DFT results

r2SCAN+D3(BJ) predicts that Br2Cl2InO4Sc3 (space group No. 42) has an average bond length from In to its 4 closest atoms of 2.210 Å.
HSE06 gives NTi2 (space group No. 166) (remark: doubtful: the cell is unstable against strain in DFT) a c11 of 362.8 GPa, a c12 of 117.5 GPa, a c13 of 91.94 GPa, a c33 of 345.1 GPa and a c44 of -13.35 GPa.
HSE06 gives Ga3NP2 (space group No. 119) (-3% axial strain in the [001] direction) a calculated energy gap of 1.30 eV.
HSE06 gives O6Pb2SbY (space group No. 12) ([001], [010] shear strain component = +1.5%) a calculated smallest direct gap of 3.520 eV, a strain energy Es of 0.677 meV atom⁻¹ and a τ of 1.014 GPa.
r2SCAN+D3(BJ)-ATM predicts that Li3NbO4 (space group No. 139) (-0.75% isotropic strain within the (110) plane) has a mean atomic volume of 8.7 Å³/atom. Experimentally, unstrained Li3NbO4 (C2/m) has a volume of 9.39 Å³/atom (20 K, diffraction).
WC predicts that SiC (space group Imm2) (at 4 GPa) has a mean atomic volume of 11.2 Å³/atom. Measurements on SiC (R3m) at ambient pressure find a volume of 10.33 Å³/atom (diffraction).
HSE03 gives TiAg3 (space group P63/mmc) (-2% biaxial strain in the (0001) plane) a calculated energy gap of 0.00 eV.
r²SCAN predicts that AlNiCu4 (space group P4/mmm) has a formation energy of -0.06 eV per atom.